Calculated properties

rock-salt LiBr in Fm-3m; GGA-PBEsol; volume: 19.8 Å³/atom [observed: volume 20.81 Å³/atom (diffraction)]
CsSc(SeO3)2 in Pnma; r²SCAN; volume: 17.4 Å³/atom [observed: volume 17.12 Å³/atom (298 K, diffraction)]